{"compound": "TaCr2Ga", "space_group": "P4/mmm", "method": "PBEsol", "electronic DOS in a window of about ±0.2 eV centered on the Fermi energy [states/eV per atom]": 0.999, "average band velocity magnitude at E_F [10⁵ m/s]": 2.503, "electron spin polarization in an energy window around E_F [%]": 38.66, "maximum atom-resolved spin moment [μ_B]": 1.310}
{"compound": "LiGaCl4", "space_group": "No. 82", "method": "HSE06", "theoretical VBM–CBM gap [eV]": 6.4}
{"compound": "Sc6TaO12", "space_group": "No. 148", "method": "PBEsol", "ρ_calc [g cm⁻³]": 4.959, "average nearest-neighbor distance [Å]": 2.022, "unit cell dimension a [Å]": 9.254, "length of lattice vector c [Å]": 8.704, "avg. NN distance at the Sc site (7 neighbors) [Å]": 2.194}
{"compound": "Mn5SeTe4", "space_group": "I-4m2", "method": "r2SCAN", "remark": "not the ground state", "B_0 [GPa]": 45}
{"compound": "ScNi2TaO6", "space_group": "R3", "method": "PBEsol+U", "maximum atom-resolved spin moment [μ_B]": 1.771}
{"compound": "Li3CdIr4Rh4Al4", "space_group": "P-43m", "method": "SevenNet-0 (machine-learned potential)", "remark": "without LO-TO splitting", "top zone-centre optical mode [cm-1]": 400}
{"compound": "HfZr2C2", "space_group": "No. 156", "method": "LDA", "electronic DOS in a window of about ±0.2 eV centered on the Fermi energy [states/eV per atom]": 0.255}
{"compound": "Pb4Ge3Sn", "space_group": "No. 35", "method": "PBEsol", "volume [Å3/atom]": 33}
{"compound": "ScAg5As", "space_group": "No. 123", "system": "under biaxial strain of -1% in the (001) plane", "method": "r2SCAN", "out-of-plane strain ε_⊥ for the (001) orientation [%]": 1.436}
{"compound": "Zr2Si", "space_group": "No. 194", "method": "SevenNet-l3i5 (machine-learned potential)", "volume [Å3/atom]": 19, "lab value": "Zr2Si (I4/mcm): volume = 19.39 Å³/atom (diffraction)"}
{"compound": "Y5Zn3", "space_group": "No. 193", "method": "OFR2", "electronic DOS in a window of about ±0.4 eV centered on the Fermi energy [states/eV per atom]": 1.387}
{"compound": "MnNi2As", "space_group": "No. 123", "method": "AM05+SOC", "electronic DOS in a window of about ±0.4 eV centered on the Fermi energy [states/eV per atom]": 0.640, "maximum atom-resolved spin moment [μ_B]": 2.872, "maximum magnitude of the site-projected orbital moment [μ_B]": 0.019}
{"compound": "VCo2Ga", "space_group": "No. 225", "method": "WC", "net magnetization [μB/atom]": 0.5, "lab value": "saturation moment per atom = 0.487 μB (L2_1)"}
{"compound": "CH7P7O4", "space_group": "No. 7", "method": "HSE06+D3", "volume [Å3/atom]": 15}
{"compound": "Zr2NiGeSi", "space_group": "No. 12", "method": "HISS", "electronic DOS in a window of about ±0.2 eV centered on the Fermi energy [states/eV per atom]": 0.408}
{"compound": "L21 FeCo2Ge", "system": "under biaxial strain of -1% in the (110) plane", "method": "PBEsol", "volume [Å3/atom]": 11}